Calculated properties

DFT (PBEsol) predicts that Cu10InSn (space group C2/m) (-2.4% biaxial strain in the (010) plane) (remark: without LO-TO splitting) has a top optical phonon of 256 cm⁻¹.
DFT (r2SCAN) predicts that ordered Cs<sub>0.5</sub>K<sub>0.5</sub>Br (space group #166) (at 1 GPa) has a volume of 39.5 Å³ per atom.
hybrid DFT (HSE06) predicts that CaHfO<sub>6</sub>Sb<sub>2</sub> (space group #146) (on the lattice of CaSb2TiO6) has a calculated band gap of 4.04 eV.
rVV10 gives HgSbP (space group Cm) (+1.6% uniaxial strain along [010]) a calculated band gap of 0.00 eV.
PET-MAD-S 1.6 (machine-learned potential) gives As<sub>3</sub>Ba<sub>5</sub>I<sub>3</sub>Ra (space group #8) a transverse speed of sound in a polycrystal of 1.606 km/s and an elastic Debye temperature of 152.4 K.
DFT (PBEsol) gives BiBr<sub>6</sub>LiNa<sub>2</sub> (space group #146) a bulk modulus of 11 GPa.
DFT (PBEsol) gives Zr4AsP3Te2Se2 (space group P1) a shear modulus (Hill average) of 73.72 GPa, a Young's modulus (Hill average) of 179.9 GPa, a highest zone-centre vibration of the computed cell of 327.1 cm⁻¹, an energy of mixing from Zr2As2TeSe and Zr2P2TeSe in the Imm2 structure of 2.066 meV/atom, a Poisson's ratio (Hill average) of 0.220 and a longitudinal speed of sound in a polycrystal of 5.617 km/s.
DFT-LDA predicts that RuV<sub>5</sub> (space group #65) (+1.5% biaxial strain in the (100) plane, other dimensions held) has a density of states within about 0.2 eV of the Fermi level of 1.028 states/eV per atom.
DFT (r2SCAN) predicts that C<sub>3</sub>Ge<sub>4</sub>Si<sub>3</sub>Sn<sub>2</sub> (space group #1) has an energy of formation of 0.59 eV per atom.
DFT (r2SCAN) predicts that Au<sub>2</sub>CaMgSn (space group #119) has a density of states within about 0.2 eV of the Fermi level of 0.512 states/eV per atom.
DFT (PBEsol) predicts that B<sub>3</sub>Ca<sub>5</sub>FO<sub>9</sub> (space group #8) (at 6 GPa) has a calculated smallest direct gap of 4.580 eV.
DFT (r2SCAN) predicts that Hf<sub>2</sub>IrO<sub>8</sub>V (space group #35) (remark: without LO-TO splitting) has a top optical phonon of 807 cm⁻¹.
PET-OMAD-S (machine-learned potential) gives Na2InGaSe4 (space group I-4) a lowest optical phonon at the zone centre (negative if imaginary) of 44.99 cm⁻¹.
DFT (PBEsol) predicts that BaLa<sub>3</sub>Zn<sub>2</sub> (space group #99) has a lowest optical phonon at the zone centre (negative if imaginary) of 34.97 cm⁻¹.
DD-RSH-CAM gives CuNbO3 (space group C2/m) (+3% biaxial strain in the (100) plane) a calculated band gap of 3.10 eV. Experimentally, unstrained CuNbO3 (C2/m) has a band gap of 1.89 eV (powder, diffuse reflectance).
r2SCAN+D3(BJ) gives LiS<sub>7</sub>Se (space group #8) a density of states within about 0.2 eV of the Fermi level of 0.262 states/eV per atom.
hybrid DFT (HSE06) gives O<sub>11</sub>Sb<sub>2</sub>Ti<sub>4</sub> (space group #12) a mean distance from Sb to its 6 nearest neighbours of 2.416 Å.
DFT (PBEsol) gives CuSr<sub>2</sub> (space group #58) (on the lattice of Sr2Au) a lowest optical phonon at the zone centre (negative if imaginary) of 33.15 cm⁻¹.
DD-r2SCANH predicts that vacancy-ordered double perovskite Cl<sub>6</sub>Cs<sub>2</sub>Te has a calculated smallest direct gap of 4.719 eV.
DFT (PBEsol) predicts that beta-AuTi<sub>3</sub> (space group #223) has an energy of formation of -0.42 eV per atom.
AM05 gives TaNb2W3C3 (space group P3m1) a density of states within about 0.2 eV of the Fermi level of 0.354 states/eV per atom.
PET-OMat-S (machine-learned potential) gives C<sub>6</sub>PbSi<sub>5</sub> (space group #115) a lowest optical phonon at the zone centre (negative if imaginary) of 96.18 cm⁻¹, a mean lattice thermal conductivity at 300 K of 110.1 W/(m K), a lattice thermal conductivity across the c axis at 300 K of 150.5 W/(m K), a lattice thermal conductivity along the c axis at 300 K of 29.30 W/(m K) and a mean lattice thermal conductivity at 300 K with a single isotope of each element of 119.9 W/(m K).
DFT (PBEsol) gives ordered BaGa<sub>2</sub>Te<sub>0.5</sub>Se<sub>3.5</sub> (space group #6) a mean electron mass of 0.33 electron masses.
r2SCAN+SOC predicts that FMnSe (space group #156) has a net moment of 1.33 μB per atom.